Q: What does r2SCAN give for La2SSe3 (Imm2)?
A: The average ε∞ is 6.287 and the zero-frequency electronic refractive index (directional average) is 2.507.

Q: What does PBEsol give for In2O6Zn3 (R3m) (remark: doubtful)?
A: The average ε∞ is 5.367 and the zero-frequency electronic refractive index (directional average) is 2.317.

Q: What does r2SCAN give for BrCdH (P1)?
A: The average ε∞ is 3.409 and the zero-frequency electronic refractive index (directional average) is 1.846.

Q: What does PBEsol give for CsF4O2OsRb (Cm) (+3% equibiaxial strain in (001)) (remark: doubtful)?
A: The average ε∞ is 2.646 and the zero-frequency electronic refractive index (directional average) is 1.627.

Q: What does PBEsol+D3(BJ)-ATM give for Be2SSe (I-42d)?
A: The average ε∞ is 5.766, the zero-frequency electronic refractive index (directional average) is 2.401 and the birefringence (ne − no) is 0.001.

Q: What does PBEsol give for K2TiWN4 (I-4)?
A: The average ε∞ is 6.532 and the zero-frequency electronic refractive index (directional average) is 2.556.

Q: What does PBEsol give for K4Pb2S2SeTe (Pm)?
A: The average ε∞ is 5.329 and the zero-frequency electronic refractive index (directional average) is 2.308.

Q: What does r²SCAN+D4 give for AlGaN2 (Cm)?
A: The average ε∞ is 4.759 and the zero-frequency electronic refractive index (directional average) is 2.182.
Experimentally, Al0.5Ga0.5N (alloy, P63mc) has an electronic permittivity of 4.4 (film, in the basal plane, infrared ellipsometry).

Task: estimate the r2SCAN result for CsNa2S2SbSe2 (Fmm2).
Answer: average ε∞ 3.896 and zero-frequency electronic refractive index (directional average) 1.974

Task: estimate the PBEsol+U result for cubic spinel zinc orthosilicate.
Answer: average ε∞ 3.758, zero-frequency electronic refractive index (directional average) 1.938 and birefringence (ne − no) 0.000
Experiment gives Zn2SiO4 (phase not stated) a size of the birefringence of 0.009 (at 589 nm, biaxial form). Experiment gives Zn2SiO4 (willemite) a refractive index of 1.691 (natural mineral).

Q: What does PBEsol give for thortveitite-type scandium digermanate (C2/m)?
A: The average ε∞ is 3.888 and the zero-frequency electronic refractive index (directional average) is 1.972.
Experiment gives it a refractive index of 1.847.

Task: estimate the PBEsol result for CdMgSTe (Cm) (remark: doubtful).
Answer: average ε∞ 6.264 and zero-frequency electronic refractive index (directional average) 2.503